Computed values

At the HSE06 hybrid DFT level, Al2SeS2 [C2/c] shows a V/N of 18 Å3/atom. According to r²SCAN+rVV10, tetragonal potassium gold telluride (KAuTe₂) [P4/mbm] has a V/N of 33 Å3/atom. According to DFT (PBE), monoclinic lithium gadolinium gold oxide (LiGd₂AuO₆) [P2₁/c] has a V/N of 12 Å3/atom. According to r²SCAN+D4, LiOH·2H2O [Pm] has a V/N of 8 Å3/atom. According to r2SCAN meta-GGA, tetragonal ScAgSn₂ intermetallic [P4/mmm] has a V/N of 22 Å3/atom. At the HSE06 hybrid DFT level, hexagonal manganese iron gallium sulfide (Mn₃FeGaS₆) [P6₃] shows a V/N of 23 Å3/atom. According to r2SCAN meta-GGA, hexagonal LiYTl intermetallic [P6̄2m] has a V/N of 24 Å3/atom. At the r2SCAN meta-GGA level, orthorhombic Ba₄FHgLiTl [Imm2] (non-spin-polarized) shows a V/N of 37 Å3/atom. At the DFT (PBE) level, Ca2MnGe2 [Cmcm] shows a V/N of 23 Å3/atom. According to r2SCAN meta-GGA, tetragonal ytterbium iron silicide (YbFe₂Si₂) [I4/mmm] has a V/N of 15 Å3/atom. According to r2SCAN meta-GGA, Ni6Ge2P [I4/mmm] has a V/N of 13 Å3/atom. At the r²SCAN+U level, tetragonal lead iron oxide (Pb₂Fe₂O₅) [I4̄m2] shows a V/N of 17 Å3/atom. At the r2SCAN meta-GGA level, monoclinic Li₂O₅ [Cm] shows a V/N of 10 Å3/atom. At the HSEsol level, tetragonal cesium lithium magnesium telluride (CsLiMgTe₂) [I4̄m2] shows a V/N of 33 Å3/atom. At the r2SCAN meta-GGA level, triclinic magnesium tantalum hydride (MgTa₄H₆) [P1̄] shows a V/N of 10 Å3/atom. At the rev-vdW-DF2 level, cubic germanium(IV) fluoride [I4̄3m] shows a V/N of 17 Å3/atom. Measurements on it find a volume of 16.50 Å³/atom (diffraction). According to HSE06 hybrid DFT, orthorhombic thallium tantalum oxide (TlTaO₄) [Pnc2] has a V/N of 13 Å3/atom. At the HSE06 hybrid DFT level, tetragonal lead tin oxide (PbSn₅O₆) [P4mm] shows a V/N of 19 Å3/atom. According to HSEsol, orthorhombic cesium sodium cadmium telluride (CsNaCdTe₂) [Cmme] has a V/N of 37 Å3/atom. At the DFT (PBE) level, tetragonal neptunium manganese germanide (NpMn₂Ge₂) [I4/mmm] shows a V/N of 17 Å3/atom. At the r²SCANh level, tetragonal BaC₂O₆Zn [I4̄2d] shows a V/N of 14 Å3/atom. At the r²SCAN+U level, tetragonal BrClFe [I4̄] shows a V/N of 25 Å3/atom. At the r2SCAN meta-GGA level, trigonal potassium fluoborate [P3₁21] shows a V/N of 15 Å3/atom. Experimentally, KBF4 (Pnma) has a volume of 13.97 Å³/atom (diffraction). At the r2SCAN meta-GGA level, orthorhombic lutetium vanadium antimonide (Lu₆VSb₂) [Cmcm] shows a V/N of 26 Å3/atom. According to r²SCAN+rVV10, trigonal calcium yttrium thorium telluride (Ca₄Y₂Th₂Te₁₁) [P3̄m1] has a V/N of 35 Å3/atom. At the r2SCAN meta-GGA level, cubic HfIrSn intermetallic [F4̄3m] shows a V/N of 21 Å3/atom. At the HSE06 hybrid DFT level, rhombohedral Ca₂IP [R3̄m] shows a V/N of 30 Å3/atom. Measurements on it find a volume of 29.75 Å³/atom (diffraction). According to r²SCAN+rVV10, rhombohedral Ca₂I₂Se [R3̄m] has a V/N of 34 Å3/atom. At the r²SCAN+rVV10 level, monoclinic sodium magnesium indium telluride (NaMg₃InTe₅) [P2₁] shows a V/N of 35 Å3/atom. At the DFT (PBE) level, tetragonal Br₂Mg₂MoO₄ [P4₂/mmc] shows a V/N of 42 Å3/atom. At the HSEsol level, tetragonal cesium aluminum telluride (CsAlTe₂) [I4̄2d] shows a V/N of 38 Å3/atom. According to r2SCAN meta-GGA, CaMgSiO4 [P-1] has a V/N of 13 Å3/atom. Experiment gives CaMgSiO4 (Pnma) a volume of 12.24 Å³/atom (diffraction).